{"formula": "Hf7Ru", "sg": "I4/mmm", "xc": "MACE-MPA-0 (machine-learned potential)", "remark": "doubtful: it relaxed to a cell whose proportions differ from the given one's by over 8%; without LO-TO splitting", "ω_max(Γ) [cm^-1]": 133}
{"formula": "Co2CuTa", "sg": "Fm-3m", "xc": "MACE-MPA-0 (machine-learned potential)", "bulk elastic modulus [GPa]": 206}
{"formula": "CoFeNi3", "sg": "Cmcm", "xc": "PET-OMat-S (machine-learned potential)", "formation energy [eV per atom]": -0.1}
{"formula": "PtSe2", "sg": "P2_1/c", "xc": "rev-vdW-DF2", "volume per atom [Å3/atom]": 22, "experimental value": "PtSe2 (P-3m1): volume = 20.18 Å³/atom (diffraction)"}
{"formula": "CoGaMgO4", "sg": "Imma", "xc": "DFT-r2SCAN", "m_e* [m_0]": 0.69}
{"formula": "S6SeTeZn8", "sg": "Pm", "xc": "DFT-r2SCAN", "m_e* [m_0]": 0.18}
{"formula": "CrPd6Pt", "sg": "P4/mmm", "xc": "r2SCAN+SOC", "net magnetic moment μ [μB/atom]": 0.3}
{"formula": "AgO7S2Ta", "sg": "Cmcm", "case": "ε_biax = +0.8% in the (100) plane", "xc": "r2SCAN+D3(BJ)", "hole conductivity effective mass (directional harmonic mean) [m_0]": 4.042}